Calculated properties

Compound  Symmetry  Case  measured  Method  Remark  Result
Sn₂Ge₅C  R3m  -  -  PBEsol  -  DOS within ~0.2 eV of E_F 0.102 states/eV per atom
wurtzite ZnSe  P63mc  -0.75% biaxial strain in the (0001) plane  unstrained ZnSe (wurtzite, P63mc): band gap = 2.8 eV  HSE06@PBE  -  calculated electronic band gap 2.42 eV
WMoN₂  P3̄m1  +1% biaxial strain in (0001), no Poisson relaxation  -  LDA  -  DOS within ~0.2 eV of E_F 0.424 states/eV per atom; average electron speed at the Fermi level 7.507 10⁵ m/s
rock salt NaI  -  -  a = 6.46 Å (300 K), density = 3.667 g/cm³  r2SCAN  -  cell parameter a 6.446 Å; density 3.717 g/cm^3; average nearest-neighbor distance 3.223 Å; smallest first-neighbour distance of sodium 3.223 Å; maximum distance from Na to its first-shell neighbors 3.223 Å
MnNiP₂S₆  -  sheet  -  PBE  -  conduction band minimum below the vacuum level 5.11 eV
HfTiNb2Si4  Pm  +1.5% biaxial strain in the (100) plane  -  r2SCAN  -  maximum distance from Nb to its first-shell neighbors 2.825 Å; (100) out-of-plane strain -0.849 %
Hf2ZrSSe5  P3m1  +1.5% biaxial strain in the (0001) plane  -  PBE+D3(BJ)  -  (0001) out-of-plane strain -0.617 %
MnFeCo₃Ni₃  P4̄m2  -  -  r2SCAN  -  formation enthalpy -0.09 eV atom⁻¹
KSn2AsBr2  P-6m2  -  -  PBEsol  -  cell parameter a 4.153 Å; cell parameter along the c axis 12.00 Å; density 4.735 g/cm^3; average nearest-neighbor distance 3.062 Å
SnGe₃O₈  Cmmm  -  -  PBE  doubtful  mean electronic dielectric constant ε_∞ 4.731; static refractive index n(0) averaged over directions 2.175
ErNbMo₄  F4̄3m  -  -  PET-OMat-S (machine-learned potential)  -  formation enthalpy 0.06 eV atom⁻¹
A-La₂O₃  -  -  La2O3 (C-form, Ia-3): optical gap = 5.6 eV (film, onset of strong absorption, UV absorption edge)  PBEsol  -  calculated E_g^dir 3.883 eV
Ca₃CTe  Pm3̄m  -  -  PET-OMat-S (machine-learned potential)  -  minimum optical phonon frequency ω_min at the Γ point (imaginary modes negative) 55.64 cm^-1
Ba  Im-3m  -  volume = 62.50 Å³/atom (5 K, diffraction)  rSCAN  -  cell volume per atom 66.4 Å³/atom
ZrTi2N3  Immm  -  -  PBE  -  cell parameter a 3.092 Å; length of lattice vector b 4.397 Å; cell parameter along the c axis 9.286 Å; density 6.023 g/cm^3; average nearest-neighbor distance 2.143 Å; smallest first-neighbour distance of titanium 2.115 Å
WNbSe₂Te₂  P3m1  -  -  rev-vdW-DF2  -  formation enthalpy -0.45 eV atom⁻¹